Calculated properties

Crystal  Symmetry  Functional  Atomic volume [Å^3/atom]  measured
tetragonal indium (In)  I4/mmm  r²SCAN  26.3  volume 25.49 Å³/atom (diffraction)